Calculated properties

LaMg4Si3 in P4/mmm by r2SCAN → enthalpy of formation -0.37 eV per atom
Li2TiO3 in Imm2 by r2SCAN → lattice thermal conductivity at 300 K, averaged over x, y and z 10.10 W m⁻¹ K⁻¹, isotropic average of the lattice thermal conductivity tensor at 300 K in the absence of isotopic disorder 10.23 W m⁻¹ K⁻¹ [experimental value: Li2TiO3 (C2/c): thermal conductivity = 3 W/(m K) (polycrystal, 300 K, laser flash diffusivity and heat capacity)]
AlB2-type TaB2 in P6/mmm, +1.2% biaxial strain in the (10-10) plane by BEEF-vdW → average DOS within approximately ±0.2 eV of the Fermi level 0.371 states/eV per atom, average Fermi velocity 8.129 10⁵ m/s, strain energy per atom 5.013 meV atom⁻¹, average in-plane stress (tensile positive) 7.397 GPa
NiAgGaAl in F-43m, on the lattice of NiCuGaAl by r2SCAN → net magnetization 0.00 μ_B/atom
HgSnS2 in P-3m1 by r2SCAN (remark: doubtful) → computed bandgap 0.32 eV
Zn6Se2Te3S in P1 by SevenNet-0+D3(BJ) (machine-learned potential) → enthalpy of formation -0.54 eV per atom
Sc2ZnSeS3 in Cm, on the lattice of ZnGa2SeS3 by PBEsol+U → computed bandgap 1.70 eV
pyrochlore Lu2Hf2O7 in Fd-3m by PBEsol (remark: doubtful) → mh* (harmonic average over directions) 0.748 m_e
SrCa3Pt4Ga2 in C2 by BEEF-vdW → computed bandgap 0.00 eV
CdBaTe2 in I-4m2 by r2SCAN → mh* (harmonic average over directions) 0.299 m_e, Voigt–Reuss–Hill shear modulus 15.41 GPa, VRH Young's modulus 40.52 GPa, second-order elastic constant C11 71.15 GPa, second-order elastic constant C12 11.51 GPa
Ga2SrGe2 in P-3m1 by PET-OMat-S (machine-learned potential) → volume per atom 24.2 A^3/atom
SnNiNb in F-43m, at 1.5 GPa by MACE-MPA-0 (machine-learned potential) → volume per atom 17.7 A^3/atom
Ag3CuIn2 in Pm, +1.5% shear strain between [001] and [010] by r2SCAN (remark: without LO-TO splitting) → highest optical phonon frequency at Γ 173 cm⁻¹
AgPdMg2 in P4/mmm by SCAN+rVV10 (remark: doubtful) → average Fermi velocity 9.432 10⁵ m/s
ZrHfGe in P4/nmm by PBEsol → bulk modulus B 128 GPa
AuGdF6 in R-3 by r2SCAN (remark: doubtful: it relaxed to a cell whose proportions differ from the given one's by over 8%; without LO-TO splitting) → highest optical phonon frequency at Γ 540 cm⁻¹